Computed values

ScTlSnBr6 (P312)
functional: SCAN0
calculated smallest valence-to-conduction band gap at the same k-point: 4.607 eV

CdSnSeTe (P63mc)
functional: evGW0@r²SCAN
calculated smallest valence-to-conduction band gap at the same k-point: 1.012 eV

lanthanum copper selenide LaCuSe2 (R-3m)
functional: DFT-PBEsol
calculated smallest valence-to-conduction band gap at the same k-point: 2.173 eV

sulfur(IV) oxide (SO2) (P21)
functional: DD-r²SCANH
calculated smallest valence-to-conduction band gap at the same k-point: 7.974 eV

GaN (P42/mnm)
functional: DFT-HSE06
calculated smallest valence-to-conduction band gap at the same k-point: 3.194 eV
measured: GaN (P63mc): band gap 3.39 eV (300 K)

Li3TaSe2Te2 (Cmm2), +0.75% uniaxial strain along [010]
functional: rVV10
calculated smallest valence-to-conduction band gap at the same k-point: 2.302 eV

B1 magnesium selenide, uniaxial [001] strain of -1.2%
functional: DFT-HSE06
calculated smallest valence-to-conduction band gap at the same k-point: 3.579 eV
measured: unstrained MgSe (zinc blende, F-43m): band gap 4.05 eV (300 K)

polar orthorhombic hafnium dioxide (Pca21), uniaxial [100] strain of -0.5%
functional: DFT-r2SCAN
calculated smallest valence-to-conduction band gap at the same k-point: 5.169 eV
measured: unstrained HfO2 (monoclinic, P21/c): smallest direct gap 5.61 eV (powder, 300 K, diffuse reflectance)

wakefieldite (yttrium vanadate)
functional: MS2
calculated smallest valence-to-conduction band gap at the same k-point: 3.242 eV
measured: band gap 3.8 eV

ordered Cd0.5Zn0.5Te (Pmm2), -1% biaxial strain parallel to (001)
functional: evGW@r²SCAN
calculated smallest valence-to-conduction band gap at the same k-point: 2.010 eV

Mg2SeTe (P3m1)
functional: DFT (LDA)
calculated smallest valence-to-conduction band gap at the same k-point: 1.711 eV

BaBiO2I (I4mm)
functional: DFT-HSE06
calculated smallest valence-to-conduction band gap at the same k-point: 3.067 eV

OsGa3 (P42/mnm), -2.4% biaxial strain in the (001) plane
functional: DFT-PBEsol
calculated smallest valence-to-conduction band gap at the same k-point: 0.828 eV

sodium gallium fluoride Na2GaF5 (P4/mmm)
functional: DFT-r2SCAN
calculated smallest valence-to-conduction band gap at the same k-point: 6.119 eV

lithium yttrium sulfide LiYS2 (R-3m)
functional: DFT-PBEsol
calculated smallest valence-to-conduction band gap at the same k-point: 2.806 eV

RbHO (Cmc21)
functional: evGW0@r²SCAN
calculated smallest valence-to-conduction band gap at the same k-point: 6.706 eV

PbZrCaSrO6 (R3), uniaxial [1-100] strain of -0.8%
functional: evGW0@PBEsol
calculated smallest valence-to-conduction band gap at the same k-point: 3.971 eV

gallium aluminum phosphide GaAl2P3 (P3m1), P = 2 GPa
functional: HSEsol
calculated smallest valence-to-conduction band gap at the same k-point: 3.061 eV

MgCd3Sn2O8 (R-3m)
functional: HISS
calculated smallest valence-to-conduction band gap at the same k-point: 3.052 eV

B4P2AsSb (P-4m2), uniaxial [001] strain of -3%
functional: optB88-vdW
calculated smallest valence-to-conduction band gap at the same k-point: 0.725 eV

vanadium molybdenum oxide V2MoO8 (Cmm2), uniaxial [010] strain of -2.25%
functional: GW (G₀W₀@HSE06)
calculated smallest valence-to-conduction band gap at the same k-point: 3.193 eV

ordered Rb2S0.5Se0.5 (R-3m), same cell size and shape as Cs4SSe
functional: DFT-r2SCAN
calculated smallest valence-to-conduction band gap at the same k-point: 2.055 eV

Cd2K2OSe2 (C2/m), -3% biaxial strain parallel to (010)
functional: evGW@r²SCAN
calculated smallest valence-to-conduction band gap at the same k-point: 2.918 eV

calcium difluoride (CaF2) (Fm-3m), under uniaxial strain of +1.5% in the [110] direction, other dimensions fixed
functional: GLLB-SC
calculated smallest valence-to-conduction band gap at the same k-point: 13.10 eV
measured: unstrained CaF2 (fluorite, Fm-3m): smallest direct gap 11.7 eV (single crystal, Γ15-Γ1 interband transition, above exciton peak, reflection spectra)